In2(N2H6)F8·2H2O (P-1): theory against experiment

Volume. Calculations give 9.18 Å³/atom with r2SCAN+rVV10. Measurements give 9.39 Å³/atom (diffraction).